First-principles data

| compound | symmetry | system | method | remark | magnetic moment [μ_B/atom] | expt. |
|---|---|---|---|---|---|---|
| FeCo₂Al₄ | I4/mmm, tetragonal | - | SCAN | doubtful | 0.03 | - |
| cubic quadruple perovskite SrMn₇O₁₂ | - | -3% isotropic strain within the (001) plane | DFT-PBEsol | - | 1.30 | - |
| Mn₂Fe₃GaS₈ | R3̄m, rhombohedral | - | DFT-r2SCAN | doubtful: the cell isn't fully relaxed | 0.93 | - |
| Fe₅Pt₆Mn | Cmmm, orthorhombic | - | DFT-r2SCAN | - | 1.86 | - |
| MoNbSeTe₃ | P3m1, trigonal | - | optB86b-vdW | - | 0.06 | - |
| inverse Heusler Fe₂CoGe | - | +1% isotropic strain within the (110) plane | DFT-r2SCAN | - | 1.50 | unstrained Fe2CoGe (F-43m): saturation moment per atom 1.25 μB (polycrystal, 5 K, SQUID magnetometry at 5 T) |
| MnAuSe₄ | P2/m, monoclinic | spin spiral with a rotation angle of 120° | DFT (LDA) | - | 0.00 | - |
| Na₄IrS₄ | C2/m, monoclinic | - | DFT-r2SCAN | not the ground state | 0.33 | - |
| SrCuMnGe2 | F222 | I-4m2 order | DFT-HSE06 | - | 0.80 | - |
| FeAu2Ag6 | C2/m | - | DFT-PBEsol | - | 0.34 | - |
| ZrVS₂ | Pmma, orthorhombic | in the ZrTiS₂ lattice | DFT-HSE06 | - | 0.41 | - |
| TiIrCoAl | F-43m | - | WC | - | 0.25 | - |
| Ti₄CoCu₈Al₃ | P4/mmm, tetragonal | at 8 GPa | HSEsol | doubtful: the cell isn't fully relaxed | 0.36 | - |
| NbCr₃C₄ | Pm3̄m, cubic | -1% isotropic strain within the (001) plane | PBEsol+SOC | - | 0.31 | - |
| NiSeO₃ | Pnma, orthorhombic | - | r²SCAN+rVV10 | not the ground state | 0.40 | - |
| CrAs2 | Pnnm | spins 90° spiral | DFT-PBEsol | - | 0.00 | - |
| V₃S₂Te₄ | P3m1, trigonal | alternating spin-up and spin-down (112̄0) planes | rev-vdW-DF2 | - | 0.00 | - |
| SrYFe₂O₅ | P4/mmm, tetragonal | - | DFT (LDA) | - | 0.73 | - |
| Mn₂Ag₂AsS₆ | C2/m, monoclinic | in the ferromagnetic phase | DFT (LDA) | - | 0.39 | - |
| SrCa5Ir2O12 | P1 | - | DFT-HSE06 | - | 0.20 | - |
| Li₂MnCl₄ | I4̄2m, tetragonal | +2.4% equibiaxial strain in (001), other strain components zero | DFT-HSE06 | - | 0.71 | - |
| CuZrF6 | P-3 | - | OFR2 | - | 0.12 | - |
| MnSe | P3̄m1, trigonal | -2% isotropic strain within the (0001) plane | rev-vdW-DF2 | - | 0.00 | - |
| UAu2 | P6/mmm | - | DFT-HSE06 | not the ground state; doubtful: it relaxed to a cell whose proportions differ from the given one's by over 8% | 0.80 | - |